DFT results

Q: What does optB86b-vdW+U give for PbHg₃ZnTe₅ (R3m)?
A: The volume is 36 Å³ per atom.

Q: What does r2SCAN give for K2HfBr6 (C2/m)?
A: The volume is 34 Å³ per atom.

Task: estimate the PBEsol result for VCo (P2/m).
Answer: volume 11 Å³ per atom

Task: estimate the PBEsol result for Zn2Ga2O5 (R3m).
Answer: volume 11 Å³ per atom

Task: estimate the PET-OMAD-S (machine-learned potential) result for PtPdAgIn (Pmmm).
Answer: volume 16 Å³ per atom

Q: What does r2SCAN give for CuHg₃Al₈ (Pm3̄m)?
A: The volume is 19 Å³ per atom.

Task: estimate the MACE-MPA-0+D3(BJ) (machine-learned potential) result for Sc₄O₄I₃Br (Cm).
Answer: volume 21 Å³ per atom

Q: What does PBEsol give for Ag₄LaY (F4̄3m)?
A: The volume is 21 Å³ per atom.

Task: estimate the MACE-MPA-0+D3(BJ) (machine-learned potential) result for CaBiBO₄ (C2/m).
Answer: volume 13 Å³ per atom

When Cd2PCl2 (P21/c) is measured, the volume is 23.90 Å³/atom (diffraction).
Q: What does LDA give for Cd₂PCl₂ (C2/m)?
A: The volume is 23 Å³ per atom.

Task: estimate the HSE06 result for Ag3Co (I4/mmm) (remark: not the ground state).
Answer: volume 17 Å³ per atom

Q: What does LDA give for Au₃ZnAl₂ (P4/mmm)?
A: The volume is 15 Å³ per atom.

Task: estimate the HSE06 result for CdHg₅Te₆ (P3m1) (under uniaxial strain of -1.6% in the [0001] direction).
Answer: volume 35 Å³ per atom

Measurements on NbIr (P4/mmm) find a volume of 15.65 Å³/atom (diffraction).
Q: What does PET-OMat-S (machine-learned potential) give for NbIr (P2/m)?
A: The volume is 16 Å³ per atom.

In experiments on unstrained VSi2 (P6422), the volume is 12.82 Å³/atom (diffraction).
Q: What does LDA give for C40 vanadium disilicide (under uniaxial strain of +2.4% in the [112̄0] direction)?
A: The volume is 12 Å³ per atom.

Q: What does PBEsol give for LaZrPd₂Ge₂ (P3̄m1)?
A: The volume is 20 Å³ per atom.

Task: estimate the HSE06 result for Ti₂Si₃C₅ (I4̄m2).
Answer: volume 11 Å³ per atom

Task: estimate the HSE06 result for W₂RuPt (P4/mmm).
Answer: volume 15 Å³ per atom

In the lab, TiB (Pnma) shows a volume of 10.67 Å³/atom (diffraction).
Q: What does PBEsol give for Bf-titanium monoboride?
A: The volume is 10 Å³ per atom.

In the lab, CuAlSe2 (I-42d) shows a volume of 21.54 Å³/atom (diffraction).
Q: What does SOGGA give for CuAlSe2 (P42/m)?
A: The volume is 24 Å³ per atom.

Q: What does LDA give for Bi₂SSeCl₂ (Cm)?
A: The volume is 27 Å³ per atom.

Q: What does HSE06 give for SrCa₃S₄ (P4/mmm)?
A: The volume is 24 Å³ per atom.

Experimentally, V2O5 (Pmmn) at ambient pressure has a volume of 12.91 Å³/atom (diffraction).
Q: What does PBEsol give for V₂O₅ (vanadium pentoxide) (P1̄) (at 3 GPa)?
A: The volume is 12 Å³ per atom.

Q: What does SCAN give for Al₂AsSb (P3m1)?
A: The volume is 26 Å³ per atom.

Task: estimate the HSE06 result for CaZrH₆ (Fm3̄m).
Answer: volume 18 Å³ per atom

Task: estimate the r²SCAN+rVV10 result for ZrTaSi₂ (Pmc2₁).
Answer: volume 16 Å³ per atom

Q: What does PBEsol give for NiPt₂Cu (Pmmm)?
A: The volume is 13 Å³ per atom.

Q: What does PET-OMat-S (machine-learned potential) give for Mn₃HgTe₄ (P1)?
A: The volume is 33 Å³ per atom.

Q: What does SevenNet-l3i5 (machine-learned potential) give for Pt₂NiSi₆ (P3̄m1)?
A: The volume is 15 Å³ per atom.

In the lab, unstrained TiPd3 (Pm-3m) shows a volume of 13.94 Å³/atom (diffraction).
Q: What does MEAM (force field) give for L12 TiPd₃ ((111) biaxial strain, ε = +1.5%)?
A: The volume is 15 Å³ per atom.

Q: What does r²SCAN+SOC give for Zr₂AlIn (I4/mmm)?
A: The volume is 21 Å³ per atom.

Q: What does HSE06 give for MnNi₇ (Fm3̄m) ((001) biaxial strain, ε = -0.75%)?
A: The volume is 11 Å³ per atom.